{"compound": "orthorhombic ordered Hg0.5Mg0.5Se", "space_group": "Pmmn", "method": "HSE06", "calculated electronic band gap [eV]": 0.00}
{"compound": "hexagonal ordered MgCuP0.5As0.5", "space_group": "P-6m2", "method": "r²SCAN", "calculated electronic band gap [eV]": 0.00}
{"compound": "ε-Cu3Sn", "space_group": "Pmmn", "system": "under uniaxial strain of +1.2% in the [010] direction", "method": "GGA-PBEsol", "calculated electronic band gap [eV]": 0.00, "experiment": "unstrained Cu3Sn (Cmcm): band gap = 0 eV (metallic, no gap)"}
{"compound": "trigonal ordered In0.25Al0.75Sb0.75As0.25", "space_group": "P3m1", "system": "under biaxial strain of +1% in the (11-20) plane", "method": "CAM-B3LYP", "calculated electronic band gap [eV]": 2.77}
{"compound": "orthorhombic MnPt7", "space_group": "Cmmm", "method": "WC", "calculated electronic band gap [eV]": 0.00}
{"compound": "orthorhombic FePd3Cu", "space_group": "Cmcm", "method": "r²SCAN+rVV10", "calculated electronic band gap [eV]": 0.00}
{"compound": "orthorhombic LiAlSe2", "space_group": "Aem2", "method": "HSE06", "calculated electronic band gap [eV]": 2.67, "experiment": "LiAlSe2 (Pna21): band gap = 3.6 eV (powder, optical band gap)"}
{"compound": "rhombohedral SrVF6", "space_group": "R-3m", "method": "BLYP", "remark": "doubtful: so small a gap may close between the k-points", "calculated electronic band gap [eV]": 0.10}